We ran DFT-r2SCAN on gallium on the scandium site in AlB2-type ScB2 (5.56% Ga) and found that its lattice constant a is 3.132 Å, its lattice constant c is 3.528 Å, its mean distance from the doped site to its 12 nearest neighbours is 2.552 Å and its change in volume per atom is -0.612 %.
When lead on the indium site (site 1 of 5) in In5AlN4As2 (space group P3m1) (1 in 15) is calculated with DFT-r2SCAN, the lattice constant a is 3.638 Å, the lattice constant c is 19.25 Å, the mean distance from the doped site to its nearest neighbour is 2.658 Å and the change in volume per atom is 0.461 %.
As measured, ScRhGe (Pnma) has a = 6.497, b = 4.112, c = 7.385 Å (powder XRD, on the paper's own axes). When ScRhGe (space group Pnma) is calculated with DFT-r2SCAN, the lattice constant a is 6.544 Å, the lattice constant b is 4.126 Å and the lattice constant c is 7.394 Å.
When molybdenum on the copper site in chalcopyrite CuGaTe2 (1 in 16) is calculated with DFT-r2SCAN, the lattice constant a is 6.045 Å, the lattice constant c is 12.09 Å, the mean distance from the doped site to its 4 nearest neighbours is 2.616 Å and the change in volume per atom is 1.040 %.
When Mn2IrRh2PtGa2 (space group P-4m2) is calculated with DFT-PBEsol, the lattice constant a is 4.254 Å, the lattice constant c is 6.037 Å, the density is 12.80 g/cm³, the mean distance to the nearest neighbour is 2.593 Å and the mean distance from Ga to its 14 nearest neighbours is 2.781 Å.
When chlorine on the selenium site in Cd8SeTe7 (space group P3m1) (1 in 4) is calculated with DFT-r2SCAN, the lattice constant a is 4.617 Å, the lattice constant c is 30.07 Å, the mean distance from the doped site to its 4 nearest neighbours is 2.880 Å and the change in volume per atom is 0.727 %.
When MgPd14In (space group P4/mmm) is calculated with DFT-r2SCAN, the lattice constant a is 5.546 Å and the lattice constant c is 7.927 Å.
When mercury on the indium site in RhCu2In (space group P4/mmm) (1 in 8) is calculated with DFT-r2SCAN, the lattice constant a is 3.803 Å, the lattice constant c is 3.927 Å, the mean distance from the doped site to its 12 nearest neighbours is 2.726 Å and the change in volume per atom is 0.063 %.
When ZrTi3Pd12 (space group P4/mmm) is calculated with DFT-r2SCAN, the lattice constant a is 3.923 Å and the lattice constant c is 15.66 Å.
We ran DFT-r2SCAN on BaRhO6I (space group P312) and found that its lattice constant a is 5.233 Å and its lattice constant c is 5.788 Å.
We ran DFT-r2SCAN on MnBi2FeO6 (space group R-3) and found that its lattice constant a is 5.647 Å, its lattice constant c is 12.97 Å, its density is 8.692 g/cm³, its mean distance to the nearest neighbour is 2.037 Å and its mean distance from Bi to its 6 nearest neighbours is 2.401 Å.
We ran DFT-r2SCAN on TaNb2Mn3 (space group P4/mmm) and found that its lattice constant a is 3.049 Å and its lattice constant c is 9.152 Å.